{"formula": "rock-salt indium nitride", "xc": "GGA-PBEsol", "volume per atom [Å³/atom]": 12.6, "experimental value": "InN (P63mc): volume 15.39 Å³/atom (diffraction)"}